Simulation summary

Cl6KLiPb2 (P4/mmm); HSE06@PBE; calculated VBM–CBM gap: 2.0 eV
wurtzite AsGa; CHGNet 0.3.0 (machine-learned potential); V/N: 24 Å3/atom; vs observed: AsGa (F-43m): volume 22.59 Å³/atom (diffraction)
InScO3 (R32); SevenNet-0 (machine-learned potential); E_f: -2.6 eV atom⁻¹
Cd3Se4Zn (Pm), at 2 GPa; CHGNet 0.3.0 (machine-learned potential) (remark: without LO-TO splitting); top zone-centre optical mode: 182 cm^-1
AgGdRh (Pnma); PBE+U; net magnetization: 2.4 μB/atom
PbSnTi2O6 (P4/mmm); DFT-PBE (remark: doubtful); electron effective mass: 0.67 m_0
monoclinic Ba2BiO6Ta, -1% biaxial strain in the (001) plane; DFT-PBEsol; strain energy Es: 1.941 meV/atom; avg. in-plane stress (+ = tension): -1.921 GPa
Ga2BAs3 (P3m1), +1% biaxial strain in the (0001) plane; DFT-PBEsol; V/N: 20 Å3/atom
C2Mo2NbTa (P3m1), P3m1 order with 10% unlike pairs; AM05; near-Fermi-level density of states (DOS, window half-width ≈ 0.4 eV): 0.410 states/eV per atom
NbMo3N4 (P2/m), -0.5% uniaxial strain along [001]; DFT-r2SCAN; lattice constant a: 4.968 Å; lattice constant b: 2.884 Å; unit cell dimension c: 5.682 Å; theoretical density: 8.909 g/cm^3; average nearest-neighbor distance ⟨dNN⟩: 2.178 Å; minimum distance from N to its nearest neighbors: 2.170 Å
GaInSSe (P-6m2); rSCAN; electron effective mass: 0.16 m_0
Fe2NiPt (Cmmm), +1.5% biaxial strain in the (010) plane; MACE-MPA-0 (machine-learned potential); V/N: 13 Å3/atom
CoPd (C2/m), +1% biaxial strain in the (100) plane; DFT-r2SCAN; near-Fermi-level density of states (DOS, window half-width ≈ 0.2 eV): 0.870 states/eV per atom; avg. Fermi velocity vF: 3.363 10⁵ m/s; spin polarisation in the vicinity of the Fermi level: -72.03 %; largest atomic spin magnetic moment: 2.200 Bohr magnetons; strain energy Es: 2.651 meV/atom; avg. in-plane stress (+ = tension): 3.078 GPa; vs observed: unstrained CoPd (alloy, Fm-3m): ordered moment 2 μB (for Co, neutron diffuse scattering)
KI (Fm-3m); DFT-r2SCAN; electron effective mass: 0.34 m_0; vs observed: electron mass 0.4 m_e (band mass, cyclotron resonance)
AsFe8GdP4 (Pmmn); PBE+U; lattice constant a: 3.578 Å; lattice constant b: 10.61 Å; unit cell dimension c: 9.255 Å
MoN2Zr (P-6m2); r2SCAN+SOC; near-Fermi-level density of states (DOS, window half-width ≈ 0.2 eV): 0.356 states/eV per atom; avg. Fermi velocity vF: 2.555 10⁵ m/s
high cristobalite (O2Si); DFT-PBEsol; V/N: 17 Å3/atom; vs observed: volume 15.04 Å³/atom (diffraction)
Cd3S2Se (Cm); MACE-MPA-0 (machine-learned potential); E_f: -0.6 eV atom⁻¹
AgGeHf (I4/mmm); DFT (LDA) (remark: doubtful: it includes the strain energy of another functional's geometry); E_f: -0.5 eV atom⁻¹
CoHfNiSi2 (I-4m2), -0.75% biaxial strain in the (100) plane; DFT-PBEsol; unit cell dimension c: 9.557 Å; theoretical density: 9.002 g/cm^3; average nearest-neighbor distance ⟨dNN⟩: 2.348 Å; minimum distance from Co to its nearest neighbors: 2.223 Å; maximum distance from Co to its first-shell neighbors: 2.230 Å; strain along the (100) plane normal: 0.755 %
AlB4Ga3N4P4 (P-6m2), +1% biaxial strain in the (0001) plane; PET-OMat-S+D3(BJ) (machine-learned potential); V/N: 15 Å3/atom
KAu2Br3 (Cmcm); PET-OMAD-S (machine-learned potential); E_f: -0.6 eV atom⁻¹
MnH2O2 (P-3m1), on the lattice of MgH2O2; DFT (LDA); shear modulus (VRH average): 40.56 GPa; Hill-averaged Young's modulus: 107.3 GPa; single-crystal elastic constant C11: 179.7 GPa; single-crystal elastic constant C12: 93.34 GPa; single-crystal elastic constant C13: 61.56 GPa; single-crystal elastic constant C33: 137.4 GPa
Mo3S8W (Pmm2); PET-OMat-S+D3(BJ) (machine-learned potential); V/N: 18 Å3/atom
LuIn3 (Pm-3m); DFT-PBE; theoretical density: 8.792 g/cm^3; average nearest-neighbor distance ⟨dNN⟩: 3.261 Å; lattice constant a: 4.612 Å; In-site bond length averaged over the 12 nearest neighbours: 3.261 Å; vs observed: a = 4.553 Å (diffraction)
Co2InSb (P21); DFT-PBEsol (remark: doubtful: it includes the strain energy of another functional's geometry); E_f: 0.3 eV atom⁻¹
Ge2Bi2SeTe4 (Cm); DFT-r2SCAN; E_f: -0.1 eV atom⁻¹
HfTi3O8 (C222); SevenNet-l3i5 (machine-learned potential); V/N: 12 Å3/atom
AlCdInO4 (R3m), on the lattice of MgInAlO4; PBEsol+U; lowest q = 0 optical phonon frequency ν_opt (minus sign if imaginary): 54.18 cm^-1
IrMn3Mo3Pd (Pm); PET-OMat-S (machine-learned potential); E_f: 0.0 eV atom⁻¹
CoGeLi2O4 (P2/m), -1% uniaxial strain along [010]; DFT-PBEsol; lattice constant a: 5.092 Å; lattice constant b: 2.829 Å; unit cell dimension c: 5.205 Å; theoretical density: 4.962 g/cm^3; average nearest-neighbor distance ⟨dNN⟩: 1.969 Å; minimum distance from Ge to its nearest neighbors: 1.878 Å
CdSn3O4 (P4mm); MACE-MPA-0 (machine-learned potential) (remark: doubtful: it includes the strain energy of another functional's geometry); E_f: -1.3 eV atom⁻¹